First-principles data

PET-OMAD-S (machine-learned potential) run on magnesium mercury beryllium selenide MgHg2Be2Se5 in I-4m2, tetragonal finished: mean atomic volume = 23.0 Å³ per atom
PET-OMat-S (machine-learned potential) run on cesium yttrium fluoride Cs3YF6 in Fm-3m, cubic finished: mean atomic volume = 25.4 Å³ per atom [experimental value: Cs3YF6 (I4/mmm): volume = 23.21 Å³/atom (diffraction)]
DFT-r2SCAN run on TiNb3Co7Cu intermetallic in R3m, rhombohedral, uniaxial strain ∥ [11-20]: -3% finished: mean atomic volume = 12.3 Å³ per atom
PET-MAD-S 1.6 (machine-learned potential) run on Cd6S3SeTe2 in Cm, monoclinic finished: mean atomic volume = 29.0 Å³ per atom
AM05 run on B8 AlAs, ε_biax = -2% in the (0001) plane finished: mean atomic volume = 17.6 Å³ per atom [experimental value: unstrained AlAs (F-43m): volume = 22.67 Å³/atom (diffraction)]
DFT-PBEsol run on HgSnSTe in P21/m, monoclinic finished: mean atomic volume = 26.0 Å³ per atom
SOGGA run on Ti4Pd3Pt intermetallic in Fmm2, orthorhombic finished: mean atomic volume = 15.0 Å³ per atom
DFT-r2SCAN run on Pt2RuAl4 intermetallic in R3m, rhombohedral finished: mean atomic volume = 15.0 Å³ per atom
optPBE-vdW run on Fe2AgIn3 in P4/mmm finished: mean atomic volume = 18.1 Å³ per atom
DFT-PBEsol run on TaMnCoAl intermetallic in F-43m, cubic, ε_biax = +0.8% in the (110) plane finished: mean atomic volume = 12.8 Å³ per atom
DFT-r2SCAN run on Ti4Ru3Cu intermetallic in Pmmm, orthorhombic finished: mean atomic volume = 14.4 Å³ per atom
PET-OMat-S (machine-learned potential) run on Nb3MnFe2 intermetallic in P4/mmm, tetragonal finished: mean atomic volume = 14.5 Å³ per atom
PET-OMat-S (machine-learned potential) run on NbRh4Al intermetallic in F-43m, cubic finished: mean atomic volume = 15.5 Å³ per atom
MACE-MPA-0 (machine-learned potential) run on RhCo2Cu2Al5 intermetallic in C2/m, monoclinic finished: mean atomic volume = 13.6 Å³ per atom
rev-vdW-DF2 run on Cl in Cmce, orthorhombic, under 6 GPa finished: mean atomic volume = 20.1 Å³ per atom [experimental value: Cl (Cmce) at ambient pressure: volume = 29.05 Å³/atom (diffraction)]
PET-MAD-S 1.6 (machine-learned potential) run on lithium lead bromide LiPbBr3 in Pm-3m, cubic finished: mean atomic volume = 41.0 Å³ per atom
DFT-HSE06 run on cesium potassium molybdenum fluoride Cs2KMoF6 in Fm-3m, cubic finished: mean atomic volume = 20.0 Å³ per atom
PET-MAD-S 1.6 (machine-learned potential) run on Mg3P2O8 in Cmce, orthorhombic finished: mean atomic volume = 9.8 Å³ per atom [experimental value: Mg3P2O8 (P21/c): volume = 10.99 Å³/atom (diffraction)]
r2SCAN+D3(BJ) run on indium gallium oxide InGaO3 in Cmc21, orthorhombic, ε_biax = +1% in the (010) plane finished: mean atomic volume = 12.4 Å³ per atom [experimental value: unstrained InGaO3 (P63/mmc): volume = 11.42 Å³/atom (diffraction)]
EAM (force field) run on NiAl2 in C2/m, +1.5% biaxial strain in the (100) plane finished: mean atomic volume = 13.6 Å³ per atom
EAM (force field) run on Ti8Co3Cu intermetallic in C222, orthorhombic (remark: doubtful: it relaxed to a cell whose proportions differ from the given one's by over 8%) finished: mean atomic volume = 15.6 Å³ per atom
DFT-PBEsol run on NaP3O8 in C2/m finished: mean atomic volume = 11.3 Å³ per atom
PET-OMat-S (machine-learned potential) run on Sr2ErPt4Ga3 intermetallic in P-4m2, tetragonal finished: mean atomic volume = 21.7 Å³ per atom
PET-OMat-S (machine-learned potential) run on Rh8Co in I4/mmm, at 2 GPa finished: mean atomic volume = 13.6 Å³ per atom